Simulation summary

TASK predicts that GdBiO4 [C2/c] has a maximum spin magnetic moment on a single atom of 6.746 μ_B.
r2SCAN predicts that wolframite-type manganese tungstate has a maximum spin magnetic moment on a single atom of 4.471 μ_B. In experiments on it, the ordered moment is 4.5 μB (wolframite, monoclinic P2/c, for Mn, 9 K, neutron diffraction).
BEEF-vdW predicts that Cr2Si2O7 [C2/m] (remark: not the ground state) has a maximum spin magnetic moment on a single atom of 2.835 μ_B.
r2SCAN predicts that HfV2O6(110) surface [C2/m] (t_film = 6.5 Å) has a maximum spin magnetic moment on a single atom of 0.862 μ_B.
PBEsol predicts that diaboleite (H4Pb2CuO4Cl2) has a maximum spin magnetic moment on a single atom of 0.603 μ_B.
r2SCAN gives a 2D sheet of MnCr2O8 [P-3] (2-layer slab) a maximum spin magnetic moment on a single atom of 2.519 μ_B.
HSE06 predicts that TiMnIrGe(110) surface [F-43m] (t_film = 6.3 Å) has a maximum spin magnetic moment on a single atom of 4.118 μ_B.
optB88-vdW gives CrTeBr [P-1] a maximum spin magnetic moment on a single atom of 3.172 μ_B.